crystal	symmetry	theory	volume [Å³ per atom]	measured
NaV(SO₄)F₂	Pccn, orthorhombic	r2SCAN+U	13	-
FeN	P42/mmc	r²SCAN	11	FeN (F-43m): volume = 9.99 Å³/atom (diffraction)
In2MoO5	C2/c	r2SCAN+U	12	-
Ta3CoB4	Pnma	r²SCAN	10	-
NiSi₂Sb	C2/m, monoclinic	r2SCAN+rVV10	18	-
Cr₈B	Cmcm, orthorhombic	r²SCAN	12	-
PdTiS2	C2/m	r2SCAN+rVV10	17	-
CuBiSb₂	P3, trigonal	r2SCAN+rVV10	27	-
ZnWS₄	I222, orthorhombic	r2SCAN+rVV10	25	-
RaTe₃	P4bm, tetragonal	r2SCAN+rVV10	36	-
GeV₂S₇	P1, triclinic	r2SCAN+rVV10	19	-
Sn₂SiO₆	P4₂22, tetragonal	r2SCAN+rVV10	12	-